Calculated properties

| Crystal | Space group | System | Method | Remark | Result | observed |
|---|---|---|---|---|---|---|
| GeSi9 | Imm2 | - | PBEsol | - | hole mass (harmonic mean over directions) 0.207 m_e | - |
| BiSbSeTe2 | - | atomically thin sheet | PBE0@PBE | - | electron affinity 4.10 eV | - |
| Pb2ZrTiO6 (PZT 50/50) | Amm2 | +2% uniaxial strain along [100], other dimensions held | LDA | doubtful | electron effective mass 0.46 m_e | - |
| GaAlInP3 | P3m1 | P3m1 order with 50% unlike pairs | PW91 | doubtful: it includes the strain energy of another functional's geometry | energy relative to the P3m1 order with 33% unlike pairs -7.701 meV/atom | - |
| α-vanadium pentoxide | - | - | PBEsol | - | volume 12.5 Å³/atom | volume = 12.65 Å³/atom (diffraction) |
| TaTiSi2 | Cmmm | -2% biaxial strain in the (001) plane | PBE | - | volume 15.1 Å³/atom | - |
| Na6CSe | P-6m2 | - | PBEsol | - | volume 22.4 Å³/atom | - |
| SrCu2N2 (strontium copper nitride) | P2/m | +0.75% biaxial strain in the (010) plane | SevenNet-0 (machine-learned potential) | - | energy relative to the unstrained cell 0.817 meV/atom; mean in-plane stress, positive in tension 1.221 GPa | - |